Simulation summary

BaCu2Te2 (Pnma) / r2SCAN+rVV10 / average volume per atom: 25.3 Å^3/atom
Na$_4$Cu$_{10}$S$_9$ (P3m1) / r2SCAN / average volume per atom: 17.4 Å^3/atom
CdTeO$_4$ (P2/c) / r2SCAN / average volume per atom: 12.8 Å^3/atom
monoclinic HfO$_2$ (P2$_1$/c) / r2SCANh / average volume per atom: 11.5 Å^3/atom; vs measured: volume = 11.53 Å³/atom (diffraction)
Tl$_2$Bi$_3$O$_4$Br$_3$ (P4/mmm) / r2SCAN+rVV10 / average volume per atom: 22.1 Å^3/atom
PuBC (Cmcm) / PBE / average volume per atom: 12.3 Å^3/atom
CsCrF$_4$ (P$\bar{6}$2m) / r2SCAN+U+rVV10 / average volume per atom: 16.8 Å^3/atom; vs measured: volume = 17.28 Å³/atom (293 K, diffraction)
Bi$_2$HgO$_2$Br$_2$ (I4/mmm) / r2SCAN+rVV10 / average volume per atom: 23.1 Å^3/atom
CoS (F$\bar{4}$3m) / r2SCAN / average volume per atom: 17.7 Å^3/atom; vs measured: CoS (P63/mmc): volume = 12.66 Å³/atom (diffraction)
AcAlCl$_6$ (R3) / r2SCAN+rVV10 / average volume per atom: 25.5 Å^3/atom
YSbTe (Pnma) / r2SCAN / average volume per atom: 28.5 Å^3/atom
BiMnS$_2$Cl (Pnma) / r2SCAN / average volume per atom: 24.0 Å^3/atom; vs measured: volume = 22.68 Å³/atom (diffraction)
YPtGe3 (Cmmm) / r2SCAN / average volume per atom: 19.7 Å^3/atom
Ba$_2$PN$_3$ (Cmcm) / r2SCAN / average volume per atom: 17.3 Å^3/atom
AlVO4 (I41md) / r2SCAN+rVV10 / average volume per atom: 9.2 Å^3/atom
La$_2$NiZn$_5$ (P2$_1$/m) / PBE / average volume per atom: 19.6 Å^3/atom
Ta4W2OsSi2 (I4/mcm), no spin / PBE / average volume per atom: 16.3 Å^3/atom
Na$_2$TiTeO$_6$ (R3) / PBE / average volume per atom: 12.9 Å^3/atom
Ba2SmFe3O8 (P4/mmm, #123) / r2SCAN+U / average volume per atom: 13.2 Å^3/atom
1T-Nb$_2$CS$_2$ (P$\bar{3}$m1) / optB86b-vdW / average volume per atom: 15.9 Å^3/atom; vs measured: volume = 15.82 Å³/atom (diffraction)
Zn2SiO4 (I-42d) / PBE / average volume per atom: 11.8 Å^3/atom; vs measured: Zn2SiO4 (R-3): volume = 12.52 Å³/atom (diffraction)
KAg6F3 (R-3m) / r2SCAN / average volume per atom: 18.0 Å^3/atom
Li3Ga (Fm-3m) / r2SCAN / average volume per atom: 15.9 Å^3/atom
InTaSe$_2$ (P$\bar{6}$m2) / r2SCAN / average volume per atom: 23.9 Å^3/atom
RbScBr$_3$ (P6$_3$/mmc) / r2SCAN / average volume per atom: 31.8 Å^3/atom
Ca$_2$CoFeO$_6$ (I4/m) / r2SCAN+U / average volume per atom: 10.7 Å^3/atom
ZnAl$_2$Te$_4$ (Pc) / r2SCAN+rVV10 / average volume per atom: 30.5 Å^3/atom
LiMn$_3$O$_6$ (C2/m) / r2SCAN+U / average volume per atom: 10.7 Å^3/atom
BaSiO$_2$S (Pna2$_1$) / r2SCAN+rVV10 / average volume per atom: 20.0 Å^3/atom
K$_2$CrBr$_4$ (Cmce) / r2SCAN+rVV10 / average volume per atom: 31.4 Å^3/atom
BiBO$_3$ (R3) / r2SCAN+rVV10 / average volume per atom: 13.0 Å^3/atom; vs measured: BiBO3 (P21/c): volume = 13.07 Å³/atom (diffraction)
GaAlV$_2$O$_8$ (C2) / r2SCAN / average volume per atom: 19.2 Å^3/atom